Computed values

PrScAgZn(110) slab (P4mm, tetragonal), film 4.7 angstroms in thickness by DFT (PBEsol) → net magnetization 0.60 μB per atom
GaSc3B2N6 (Cm, monoclinic) by PET-OMAD-S (machine-learned potential) → highest Γ-point phonon frequency of the simulation cell 1254 cm⁻¹
paraguanajuatite (Bi2Se3), nanosheet, 2 layers thick by r2SCAN+D3(BJ) → calculated E_gap 0.84 eV; vs expt.: Bi2Se3 (tetradymite-type layered, R-3m): optical gap = 0.82 eV (few layers, film, 2 layers, optical absorption)
AuCuSn2 (P-3m1, trigonal) by SevenNet-0 (machine-learned potential) (remark: without LO-TO splitting) → highest Γ-point phonon frequency 168 cm⁻¹
GaAl4N5(100) slab (C2/m, monoclinic), film 12.6 angstroms in thickness by DFT (PBE) → surface energy σ 3.84 J m⁻²
Lu2TaNbO8 (P2, monoclinic) by DFT (PBE) → density 8.335 g/cm^3, average nearest-neighbor distance 1.975 Å, length of lattice vector a 5.018 Å, length of lattice vector b 5.714 Å, unit-cell edge length c 5.234 Å, cell angle beta (conventional cell) 93.55 °
Ba2Ag2PBi(11-20) slab (P-6m2, hexagonal), film 4.7 angstroms in thickness by DFT (PBEsol) → average nearest-neighbor distance 2.785 Å, height difference between the highest and lowest nuclei in the film 3.079 Å, shortest interatomic distance 2.443 Å
Zn2STe (R3m, rhombohedral) by DFT (PBEsol) → heat of formation -0.54 eV/atom
sylvanite AuAgTe4 by mBJ → calculated electronic gap between occupied and empty levels 0.000 eV
In2NP (P3m1), (11-20) surface, 9.5 Å film by DFT (PBE) → calculated smallest direct gap 0.448 eV
CuPt-ordered Ga2PAs (R3m), S substituting for P, 25% S by DFT (PBE) → calculated electronic gap between occupied and empty levels 0.000 eV
NaY2ScS4(010) slab (C2/m, monoclinic), film 9.7 angstroms in thickness by DFT (r2SCAN) → electron work function 2.46 eV
Ga4Al2N3As3 (P3m1, trigonal) by DFT (r2SCAN) → density of electronic states g(E) within roughly 0.4 eV on either side of the Fermi level 0.066 states/eV per atom
RbCd4As3 (R-3m, rhombohedral), Cs(Rb) center, sublattice concentration 1/4 by DFT (PBEsol) → length of lattice vector a 4.475 Å, unit-cell edge length c 37.01 Å, mean distance between the dopant and its 12 nearest neighbours 3.753 Å, ΔV/V (per-atom volumes) 0.941 %
InS (P-6m2, hexagonal), nanosheet, number of layers: 1 by DFT (LDA) (remark: doubtful: it includes the strain energy of another functional's geometry) → heat of formation -0.59 eV/atom
Nb2W2S5Te3 (Cm) by PBE+D3(BJ) → mixing energy relative to W4S5Te3 and Nb4S5Te3 in the Cm structure 4.988 meV per atom